DFT results

At the vdW-DF-cx level, AgAu₃ in Pmm2, No. 25 shows a cell volume per atom of 17.1 Å^3/atom.
According to HSE06 hybrid DFT, Mg4RhNi in P4/mmm has a cell volume per atom of 16.9 Å^3/atom.
At the HSE06 hybrid DFT level, wurtzite manganese monoxide (remark: not the ground state) shows a largest local spin magnetic moment μ_spin of 4.315 μB. In the lab, MnO (Fm-3m) shows an ordered moment of 4.79 μB (for Mn).
According to DFT-LDA, CdBaF₄ in Cmcm, No. 63 has an electron effective mass of 0.52 mₑ.
At the TM level, GaIn₄P₅ in R3m, No. 160 shows an E_f of -0.18 eV/atom.
According to r2SCAN meta-GGA, erbium oxide fluoride (ErOF) in P4/nmm, No. 129 has a largest local spin magnetic moment μ_spin of 2.923 μB.
According to PET-OMat-S (machine-learned potential), Al₂AgCuO₄ in P6̄m2, No. 187 (1/1 SL) has an orientation-averaged phonon thermal conductivity at 300 K of 30.50 W/mK, a lattice contribution to the thermal conductivity normal to the c axis at 300 K of 34.63 W/mK, a κL,c(300 K) of 22.25 W/mK and an isotopically pure lattice thermal conductivity κ_pure at 300 K, averaged over x, y and z of 30.80 W/mK.
According to GGA-PBEsol, GaIn₃Mg₂O₈ in R3̄m, No. 166 (biaxially strained by -1.2% in the (112̄0) plane) has a lowest optical-branch frequency at the BZ center (negative for an imaginary mode) of 84.60 cm-1, an average electronic part of the relative permittivity of 3.988 and a long-wavelength index of refraction (isotropic average) of 1.997.
According to r2SCAN meta-GGA, AlZn₃ in P6₃/mmc, No. 194 has a cell volume per atom of 14.9 Å^3/atom.
At the r2SCAN+SOC level, NbVB2 in Pmc21 shows a density of states N(E) averaged over approximately EF ± 0.2 eV of 0.247 states/eV per atom.
At the r2SCAN+rVV10 level, MoPt2-type Pt₂V in Immm, No. 71 shows an E_f of -0.60 eV/atom. In the lab, it shows a formation enthalpy of -111.6 kJ/mol (direct synthesis calorimetry at 1473 K).
According to HSE06 hybrid DFT, Si₅C₃Ge₂ in I4̄m2, No. 119 (ε_biax = +1.6% in the (001) plane, all other strains zero) has a density of states N(E) averaged over approximately EF ± 0.2 eV of 0.084 states/eV per atom and a mean biaxial stress (tension positive) of 4.580 GPa.
At the r2SCAN+SOC level, K2ZnGeCl6 in R3 shows an electron effective mass of 0.85 mₑ.
At the HSE06 hybrid DFT level, Zn₃Be₃Se₅Te in P3m1, No. 156 shows a calculated band gap of 1.85 eV.
According to r2SCAN meta-GGA, EuOH in R3̄m, No. 166 has a largest local spin magnetic moment μ_spin of 6.081 μB.
According to GGA-PBEsol, InAlAsP in Pmmn has a cell volume per atom of 19.4 Å^3/atom.
At the Stillinger-Weber (force field) level, HgZn4SeTe4 in Cm (+1.5% biaxial strain in the (001) plane) shows a cell volume per atom of 28.5 Å^3/atom.
According to GGA-PBEsol, P₂Te₅ in Fdd2, No. 43 (remark: without LO-TO splitting) has a highest Γ-point phonon frequency of 306 cm-1.
According to PET-MAD-S 1.6+D3(BJ) (machine-learned potential), Cs2AlGaF8 in I4/mmm has a Hill-averaged shear modulus GH of 36.63 GPa, a Hill-averaged Young's modulus of 91.45 GPa, a highest phonon frequency at q = 0 for the cell used in the calculation of 693.0 cm-1, an isotropic Poisson ratio (VRH) of 0.248, an aggregate compressional wave velocity VP of 4.857 km/s and an isotropic aggregate VS of 2.811 km/s.
At the PET-MAD-S 1.6 (machine-learned potential) level, Hg₄S₃Se in I4/mmm, No. 139 shows a cell volume per atom of 21.9 Å^3/atom.
At the GGA-PBEsol level, Sr2GeSe4 in Ama2 (-0.75% biaxial strain in the (001) plane) (remark: without LO-TO splitting) shows a highest Γ-point phonon frequency of 278 cm-1.
According to SevenNet-0 (machine-learned potential), LiAg3Ge2O6 in P21 has a cell volume per atom of 14.1 Å^3/atom.
According to GGA-PBEsol, chalcopyrite AgInS2 in I-42d (+4.5% shear strain between [100] and [001]) (remark: without LO-TO splitting) has a highest Γ-point phonon frequency of 314 cm-1.
According to PET-OMAD-S (machine-learned potential), HgRb₄P₂ in R3̄m, No. 166 has a lowest optical-branch frequency at the BZ center (negative for an imaginary mode) of 35.26 cm-1, an orientation-averaged phonon thermal conductivity at 300 K of 0.709 W/mK, a lattice contribution to the thermal conductivity normal to the c axis at 300 K of 0.713 W/mK, a κL,c(300 K) of 0.702 W/mK and an isotopically pure lattice thermal conductivity κ_pure at 300 K, averaged over x, y and z of 0.710 W/mK.